{"compound": "strontium tin oxide", "space_group": "#127", "method": "MACE-MPA-0 (machine-learned potential)", "atomic volume [Å^3/atom]": 13.7, "observed": "SrSnO3 (Pnma): volume = 13.07 Å³/atom (diffraction)"}
{"compound": "Sr2CuCl4I2", "space_group": "#139", "system": "at 1.5 GPa", "method": "rVV10", "atomic volume [Å^3/atom]": 30.4}
{"compound": "lanthanum indium oxide", "space_group": "#167", "system": "-2% uniaxial strain along [0001]", "method": "DFT (PBE)", "atomic volume [Å^3/atom]": 14.5, "observed": "unstrained LaInO3 (Pnma): volume = 13.97 Å³/atom (295 K, diffraction)"}
{"compound": "ordered NiGe0.375Si0.625", "space_group": "#8", "system": "-0.8% uniaxial strain along [010]", "method": "PET-OMat-S (machine-learned potential)", "atomic volume [Å^3/atom]": 12.7}